Simulation summary

Formula & Symmetry & System & Functional & Remark & Result & measured \\
\hline
antifluorite magnesium germanide & - & beryllium incorporated on the magnesium sublattice (Be_Mg), 1/32 substitution & DD-r²SCANH & - & calculated largest Eg near the Fermi energy 0.659 eV; calculated HOMO-LUMO gap 0.659 eV & undoped Mg2Ge (Fm-3m): band gap 0.57 eV (0 K, indirect) \\
MgSSe₃Zn₃ (010) surface & Cm & 8.0 Å thick film & DFT (PBEsol) & - & ionisation energy 6.01 eV & - \\
AsIn₂P (010) surface & Cm & 6.3 Å thick film & DFT (PBEsol) & - & ionisation energy 5.06 eV & - \\
wurtzite-stannite copper zinc germanium sulfide & Pmn2₁ & chlorine incorporated on the sulfur sublattice (Cl_S) (site 1 of 3), 1/16 substitution & r²SCAN+D3(BJ) & doubtful: it includes the strain energy of another functional's geometry & substitution energy E_sub 0.74 eV & - \\
Cu₃Sn & Pm3̄m & - & r²SCAN+SOC & - & mean atomic volume 14.0 A^3/atom & Cu3Sn (Cmcm): volume 14.29 Å³/atom (293 K, diffraction) \\
VCo4Al5 & P4/mmm & (110) surface, 5.9 Å film & r²SCAN+rVV10 & doubtful & net magnetic moment μ 0.32 μ_B/atom & - \\
AgSnInSe3 & Cmcm & - & DFT (LDA) & doubtful: it includes the strain energy of another functional's geometry & heat of formation -0.30 eV per atom & - \\
CdMg₂S₄Zn (010) surface & Cm & 6.0 Å thick film & DFT (r2SCAN) & - & ionisation energy 6.42 eV & - \\
Co₄P₄Se₃Te & Pc & - & DFT (PBEsol) & - & longitudinal sound velocity vl (polycrystalline) 6.540 km/s; isotropic aggregate VS 3.966 km/s; θD from the mean sound velocity 531.5 K & - \\
Fe8Ga & I4/mmm & (110) surface, 17.9 Å film & MACE-MPA-0 (machine-learned potential) & - & E_surf 2.53 J/m2 & - \\
As₂Cu₂K₃Na & Pm & neutral native arsenic interstitial (Asᵢ), 32 atoms per supercell & AM05 & doubtful: the moment doesn't fit the electron count, so bands are partly filled on this k-mesh & net μ_spin per cell 0.509 μB; maximum local spin moment 0.076 μB & - \\
Al₁₀CuMo₄Ni & Pmmm & - & DFT (r2SCAN) & - & DOS near EF (about ±0.4 eV) 0.424 states/eV per atom & - \\